Simulation summary

| Compound | Space group | Case | Theory | Volume [Å³/atom] | measured |
|---|---|---|---|---|---|
| InBAsN | R3m, rhombohedral | - | PBE+D3(BJ) | 14.9 | - |
| potassium metaniobate | Amm2, orthorhombic | -1% (100) biaxial strain | DFT (PBEsol) | 12.6 | unstrained KNbO3 (Amm2): volume 12.94 Å³/atom (diffraction) |
| rock-salt vanadium(IV) carbide | - | - | DFT (PBEsol) | 8.7 | volume 9.14 Å³/atom (diffraction) |
| CdZnTe2 | Cm, monoclinic | +3% (001) biaxial strain | bond-order (force field) | 31.5 | - |